1. AgYbGe in P$\bar{6}$2m, hexagonal: revPBE+D3 a-axis lattice constant 7.004 Å, c 4.195 Å [observed: a = 7.05, c = 4.14 Å (hexagonal ZrNiAl-type, 300 K, diffraction)]
2. trigonal caesium bismuth bromide: r²SCANh a-axis lattice constant 8.032 Å, c 9.928 Å [observed: a = 7.967, c = 9.842 Å (layered vacancy-ordered perovskite, 300 K, powder XRD)]
3. magnesium dibromide in P$\bar{3}$m1, trigonal: revPBE+D3 a-axis lattice constant 3.805 Å, c 6.193 Å [observed: a = 3.839 Å (CdI2 type)]
4. Cs2CdGe3Se8 in P212121: vdW-DF-cx a-axis lattice constant 7.676 Å, lattice constant b 12.416 Å, c 17.855 Å [observed: a = 7.705, b = 12.682, c = 17.821 Å (293 K, diffraction, on the paper's own axes)]
5. Heusler SnMnNi$_{2}$ in Fm$\bar{3}$m, cubic: BLYP a-axis lattice constant 6.163 Å [observed: a = 6.05 Å (L2_1 Heusler)]
6. α-zirconium: r²SCAN+D4 a-axis lattice constant 3.240 Å, c 5.146 Å [observed: a = 3.231 Å (α, hP2)]
7. PtTe in R$\bar{3}$m, rhombohedral: r²SCANh a-axis lattice constant 3.970 Å, c 20.469 Å [observed: a = 3.953, c = 19.794 Å (single crystal, 200 K, single-crystal X-ray diffraction)]
8. HgCs$_{2}$Se$_{2}$ in Pbam, orthorhombic: PBEsol a-axis lattice constant 8.188 Å, lattice constant b 10.281 Å, c 4.720 Å [observed: a = 8.185, b = 10.33, c = 4.711 Å (100 K, diffraction, on the paper's own axes)]
9. caesium arsenide in P6$_{3}$cm, hexagonal: vdW-DF2 a-axis lattice constant 11.289 Å, c 11.619 Å [observed: a = 10.783, c = 11.147 Å (single crystal, 293 K, single-crystal X-ray diffraction)]
10. Cu3N in Pm-3m: PBE a-axis lattice constant 3.827 Å [observed: a = 3.807 Å (ReO3 type)]
11. ZrGeTe4 in Cmc21: vdW-DF-cx a-axis lattice constant 3.969 Å, lattice constant b 15.816 Å, c 10.965 Å [observed: a = 3.986, b = 15.95, c = 11.021 Å (orthorhombic layered, single crystal XRD, on the paper's own axes)]
12. millerite (nickel monosulfide) in R3m, rhombohedral: r²SCANh a-axis lattice constant 9.773 Å, c 3.161 Å [observed: a = 9.607, c = 3.143 Å (millerite, single crystal, natural crystal, about 1.6% Fe and 0.4% Co on Ni site, single-crystal X-ray diffraction)]
13. red bronze KMo3O9 in C2/m: LDA a-axis lattice constant 13.888 Å, lattice constant b 7.622 Å, c 6.281 Å, lattice parameter β 92.33 °
14. Cu3Au-type Cu$_{3}$Pd: PBE a-axis lattice constant 3.721 Å [observed: a = 3.722 Å (L1_2)]
15. pyrite-type rhodium diselenide: r²SCAN a-axis lattice constant 6.049 Å [observed: a = 6.002 Å (pyrite, 66.7 at.% Se, X-ray powder diffraction)]
16. BaMn2As2 in I4/mmm: PBEsol a-axis lattice constant 4.005 Å, c 13.018 Å [observed: a = 4.169, c = 13.473 Å (tetragonal ThCr2Si2-type, single crystal, 293 K, single-crystal x-ray diffraction)]
17. MnP-type platinum monogermanide in Pnma, orthorhombic: vdW-DF2 a-axis lattice constant 6.102 Å, lattice constant b 3.891 Å, c 6.477 Å [observed: a = 5.75, b = 3.72, c = 6.11 Å (powder, X-ray diffraction, on the paper's own axes)]
18. chalcostibite copper antimony disulphide: PBE a-axis lattice constant 6.139 Å, lattice constant b 3.833 Å, c 14.500 Å [observed: a = 6.021, b = 3.802, c = 14.501 Å (orthorhombic chalcostibite, powder XRD, on the paper's own axes)]
19. inverse spinel copper(II) ferrite in Imma, orthorhombic: HSEsol a-axis lattice constant 5.756 Å, lattice constant b 5.711 Å, c 8.737 Å
20. Cu3CdTi4O12 in Im-3: r²SCAN+U a-axis lattice constant 7.397 Å [observed: a = 7.384 Å (ceramic)]
21. NiPr in Cmcm, orthorhombic: LAK a-axis lattice constant 3.942 Å, lattice constant b 11.059 Å, c 4.359 Å [observed: a = 3.831, b = 10.543, c = 4.369 Å (diffraction, on the paper's own axes)]
22. cubic cobalt diselenide in Pa$\bar{3}$, cubic: optB88-vdW a-axis lattice constant 5.858 Å [observed: a = 5.866 Å (pyrite)]
23. AgPd(IO3)3 in P-1, No. 2: r²SCAN a-axis lattice constant 7.385 Å, lattice constant b 8.078 Å, c 8.519 Å, interaxial angle alpha 63.18 °, lattice parameter β 76.70 °, γ 82.74 °
24. K$_{4}$Si$_{23}$ in Pm$\bar{3}$n, cubic: HSE06 a-axis lattice constant 10.282 Å [observed: a = 10.275 Å (clathrate I)]